formula & space group & system & functional & result & measured \\
\hline
defect pyrochlore CsW2O6 & - & - & PBE & lattice constant a 10.45 Å; crystal density 6.955 g cm⁻³; average distance from each atom to its closest neighbor 2.098 Å; minimum distance from Cs to its nearest neighbors 3.296 Å; distance from cesium to the furthest atom in its first coordination sphere 3.296 Å & a = 10.321 Å (single crystal, 250 K, synchrotron single-crystal X-ray diffraction) \\
marcasite-type ruthenium diantimonide & Pnnm & - & PBE & lattice constant a 6.023 Å; b 6.749 Å; c-axis length 3.226 Å; crystal density 8.728 g cm⁻³; average distance from each atom to its closest neighbor 2.652 Å & a = 5.951, b = 6.674, c = 3.179 Å (diffraction, on the paper's own axes), density 9.18 g/cm³ (loellingite, 298 K) \\
rhombohedral molybdenum disulfide & - & +0.75% (0001) biaxial strain & PBE+D3(BJ) & lattice constant a 3.176 Å; c-axis length 17.89 Å; crystal density 5.104 g cm⁻³; average distance from each atom to its closest neighbor 2.404 Å; minimum distance from Mo to its nearest neighbors 2.404 Å; distance from molybdenum to the furthest atom in its first coordination sphere 2.405 Å & unstrained MoS2 (3R, R3m): density 5.0098 g/cm³ (single crystal); unstrained MoS2 (molybdenite-3R, R3m): a = 3.16, c = 18.45 Å \\
LaYAl2O6 & Imm2 & - & PBEsol & lattice constant a 5.296 Å; b 7.480 Å; c-axis length 5.321 Å; crystal density 5.953 g cm⁻³; average distance from each atom to its closest neighbor 1.983 Å; minimum distance from La to its nearest neighbors 2.343 Å & - \\
aluminum thiophosphate & I222 & - & r²SCAN+D3(BJ) & lattice constant a 5.612 Å; b 5.633 Å; c-axis length 9.177 Å; crystal density 2.131 g cm⁻³; average distance from each atom to its closest neighbor 2.083 Å; minimum distance from S to its nearest neighbors 2.050 Å & - \\
Pb3HfNb2O9 & Cmmm & +2% (100) biaxial strain & LDA & lattice constant a 5.592 Å; b 17.39 Å; c-axis length 4.113 Å; crystal density 9.380 g cm⁻³; average distance from each atom to its closest neighbor 2.172 Å; minimum distance from O to its nearest neighbors 1.984 Å & - \\
In2Al3NP4 & R3m & - & PBEsol & lattice constant a 3.838 Å; c-axis length 47.48 Å; crystal density 3.689 g cm⁻³; average distance from each atom to its closest neighbor 2.280 Å; minimum distance from Al to its nearest neighbors 1.883 Å; distance from aluminum to the furthest atom in its first coordination sphere 2.361 Å & - \\
ordered Cd0.5Zn0.5S0.5Se0.5 & P3m1 & - & PBE & lattice constant a 4.120 Å; c-axis length 6.759 Å; crystal density 4.827 g cm⁻³; average distance from each atom to its closest neighbor 2.442 Å; minimum distance from Cd to its nearest neighbors 2.550 Å; distance from cadmium to the furthest atom in its first coordination sphere 2.677 Å & - \\